Computed values

According to DFT (PBEsol), W4Mn3 [R-3m] has an elastic tensor component C$_{13}$ of 181.4 GPa, an elastic tensor component C$_{33}$ of 467.3 GPa, an elastic tensor component C$_{44}$ of 110.0 GPa, a maximum site-projected spin moment of 1.898 μB, a Poisson's ratio (Hill) of 0.315 and an isotropic aggregate V$_{P}$ of 5.269 km s⁻¹.
At the DFT (PBEsol) level, Pb$_{6}$Si$_{3}$C [I-4m2] shows a V/N of 27 Å³ per atom.
At the HSE06 hybrid DFT level, CuInTe2 [I-42d] (-0.75% uniaxial strain along [001]) shows an a of 6.263 angstrom, a c-axis length of 12.44 angstrom, a density ρ of 5.902 g/cm3, a mean nearest-neighbour distance of 2.659 angstrom, a distance from indium to the closest atom in its first coordination shell of 2.810 angstrom and a first-shell In bond distance (max.) of 2.810 angstrom. When unstrained CuInTe2 (chalcopyrite, I-42d) is measured, a = 6.179, c = 12.365 Å (298 K) and the density is 6.1 g/cm³.
At the DFT (PBEsol) level, MgHg2Zn2Se5 [I-4m2] shows a V/N of 26 Å³ per atom.
According to r2SCAN+D3(BJ)-ATM, Ga4Se3S [Cm] (Cm order with 50% unlike pairs) has a total energy with respect to the Cm configuration with 39% unlike-atom pairs of -1.648 meV/atom.
At the DFT (PBEsol) level, Ti$_{3}$S [P6$_{3}$22] shows an elastic tensor component C$_{44}$ of 25.32 GPa, a Poisson's ratio (Hill) of 0.379, an isotropic aggregate V$_{P}$ of 6.285 km s⁻¹, an isotropic aggregate V$_{S}$ of 2.772 km s⁻¹ and a Debye temperature from elastic constants of 365.5 K.
At the r2SCAN meta-GGA level, Zn₄SSeTe₂ [C2/m] shows a D(E) averaged from about 0.2 eV below to about 0.2 eV above E$_{F}$ of 0.233 states/eV per atom.
At the DFT-LDA level, Mo10B4AsP [I422] (-2% uniaxial strain along [100]) shows a D(E) averaged from about 0.4 eV below to about 0.4 eV above E$_{F}$ of 0.652 states/eV per atom.
At the DFT (PBEsol) level, TaZrW$_{2}$C$_{4}$ [P2/m] shows a V/N of 11 Å³ per atom.
At the PET-OMat-S (machine-learned potential) level, Pb3Cd2S4Se [R3m] shows a V/N of 25 Å³ per atom.
At the SevenNet-0 (machine-learned potential) level, RuPt$_{4}$Ni$_{3}$Si$_{4}$ [Pm] shows an incompressibility of 200 GPa.
According to HSE06 hybrid DFT, Ba$_{2}$SnSb$_{2}$ [Immm] has a calculated E$_{gap}$ of 0.0 eV.
At the rVV10 level, Pt$_{2}$Cu$_{3}$ [R-3m] shows a V/N of 14 Å³ per atom.
At the DFT (PBEsol) level, FePd4In5 [P4/mmm] shows a D(E) averaged from about 0.2 eV below to about 0.2 eV above E$_{F}$ of 0.589 states/eV per atom, a spin polarization ratio near the Fermi energy of -41.83 %, a maximum site-projected spin moment of 1.969 μB, a MAE per atom (> 0 for easy axis) of -0.012 meV/atom, a magneto-crystalline anisotropy energy (MAE) per volume (positive values favour an easy axis) of -0.111 MJ/m³ and an orbital magnetic moment μ$_{L}$ of the most magnetic species of 0.099 μB.
According to CHGNet 0.3.0 (machine-learned potential), SrCuSeF [P4/nmm] (+1.5% biaxial strain in the (001) plane) has a V/N of 19 Å³ per atom. Experiment gives unstrained SrCuSeF (P4/nmm) a volume of 18.25 Å³/atom (diffraction).
At the r2SCAN+D3(BJ) level, ordered Si$_{0.5}$Ge$_{0.125}$Sn$_{0.375}$ [P3m1] (-1.6% biaxial strain in the (0001) plane) shows a V/N of 25 Å³ per atom.